Within PBEsol, InAlO$_3$ (R$\bar{3}$, no. 148) is found to have an average volume per atom of 10.6 Å3/atom.
Zr$_3$C$_2$ (P$\bar{3}$m1, no. 164) (+0.75% isotropic strain within the (11$\bar{2}$0) plane) was studied in PBEsol, where its density of states within about 0.2 eV of the Fermi energy equals 0.481 states/eV per atom, its energy relative to the unstrained structure equals 1.635 meV/atom and its mean in-plane normal stress in the tension-positive convention equals 2.258 GPa.
Within MS-PBEl, B2 NiAl (Pm$\bar{3}$m, no. 221) is found to have a density of states within about 0.2 eV of the Fermi energy of 0.413 states/eV per atom and a mean Fermi velocity ⟨v$_F$⟩ of 7.031 10⁵ m/s.
WNb$_5$C$_6$ (P$\bar{6}$m2, no. 187) was studied in r²SCAN, where its formation enthalpy equals -0.24 eV atom⁻¹.
Within rVV10, Pb$_2$TiS$_3$Se$_3$ (P3m1, no. 156) (remark: without LO-TO splitting) is found to have an ω$_{max}$(Γ) of 258 1/cm.
Within PBEsol, TiHfNbIr (F$\bar{4}$3m, no. 216) (remark: without LO-TO splitting) is found to have an ω$_{max}$(Γ) of 235 1/cm.
Within HSE06, BaAgSn (P4/nmm) is found to have a density of states within about 0.2 eV of the Fermi energy of 0.635 states/eV per atom.
MgZrNi$_2$ (Fm$\bar{3}$m, no. 225) ([001], [110] shear strain component = +0.75%) was studied in vdW-DF2, where its density of states within about 0.2 eV of the Fermi energy equals 0.743 states/eV per atom, its mean Fermi velocity ⟨v$_F$⟩ equals 4.398 10⁵ m/s, its energy relative to the unstrained structure equals 0.184 meV/atom and its shear stress σ$_s$ equals 0.456 GPa.
Within r²SCAN, TiSnO$_4$ (Cmmm, no. 65) (lattice parameters set to HfSnO$_4$ values) is found to have a mean nearest-neighbor separation of 2.048 angstrom and a Ti-site bond length averaged over the 6 nearest neighbours of 2.035 angstrom.
white tin (Sn) ([100] axis strained uniaxially by -2.4%) was studied in TPSS, where its density of states within about 0.2 eV of the Fermi energy equals 0.479 states/eV per atom, its mean Fermi velocity ⟨v$_F$⟩ equals 12.81 10⁵ m/s and its longitudinal stress in uniaxial tension (+) or compression (−) equals 0.178 GPa.
Within r²SCAN, CaCrMnP$_2$ (I$\bar{4}$m2, no. 119) (+3% isotropic strain within the (100) plane) (remark: doubtful) is found to have an energy relative to the unstrained structure of 12.62 meV/atom and a mean in-plane normal stress in the tension-positive convention of 4.016 GPa.
Within HSE12s, ordered Sn$_{0.5}$Ge$_{0.5}$ (P3m1, no. 156) (under an applied pressure of 4.5 GPa) is found to have a density of states within about 0.2 eV of the Fermi energy of 0.069 states/eV per atom.
Within HSE06, IrRh$_3$ (P$\bar{6}$m2, no. 187) is found to have a calculated electronic band gap of 0.00 eV.
Within LAK, Ti$_6$AlInN$_2$ (Fm$\bar{3}$m, no. 225) is found to have a density of states within about 0.4 eV of the Fermi energy of 1.072 states/eV per atom.
Within r²SCAN, Pb2Sb2O7 (C2/m) (on the lattice of Ca2Sb2O7) is found to have a lowest Γ-point phonon frequency excluding acoustic modes (imaginary reported as negative) of -120.3 1/cm.
Pb2Sn2SeSTe2 (P2/m) was studied in GAM (remark: doubtful: the cell and its end members may not have kept one structure), where its ΔE$_{mix}$ vs. P2/m PbSnSeTe and P2/m PbSnSTe equals 5.618 meV/atom.
Experiment gives unstrained CaO (Fm-3m) a highest zone-centre phonon of 295 cm⁻¹ (infrared dielectric response). rock-salt CaO (Fm$\bar{3}$m, no. 225) (-1% isotropic strain within the (111) plane) was studied in r²SCAN (remark: without LO-TO splitting), where its ω$_{max}$(Γ) equals 303 1/cm.
Within HSE06, Sc$_4$AsSe$_3$ (Cmmm, no. 65) (+1% isotropic strain within the (001) plane) is found to have an average volume per atom of 20.5 Å3/atom.
Within HSEsol, PbTiF$_6$ (Fm$\bar{3}$m, no. 225) (lattice parameters set to CaTiF$_6$ values) is found to have a calculated lowest direct band-gap energy E$_{dir}$ of 4.325 eV.
Within PBEsol, RbNaCdSnS$_4$ (I$\bar{4}$, no. 82) is found to have an average electron effective mass of 0.28 m₀.
Within LDA, Sr2InSi (Amm2) is found to have a formation enthalpy of -0.49 eV atom⁻¹.
Within LDA, CH$_2$N$_4$ (P1, no. 1) (under an applied pressure of 6 GPa) is found to have an average volume per atom of 7.9 Å3/atom.
In the lab, InP (F-43m) shows a highest zone-centre phonon of 306.9 cm⁻¹ (zinc blende (B3), confocal micro-Raman). zinc-blende InP (F$\bar{4}$3m, no. 216) was studied in PBEsol (remark: without LO-TO splitting), where its ω$_{max}$(Γ) equals 295 1/cm.
Measurements on unstrained ZnTe (zinc blende, F-43m) find a highest zone-centre phonon of 177 cm⁻¹ (single crystal, 300 K, off-resonance Raman). zinc-blende ZnTe ([001], [110] shear strain component = +1.5%) was studied in PBEsol (remark: without LO-TO splitting), where its ω$_{max}$(Γ) equals 184 1/cm.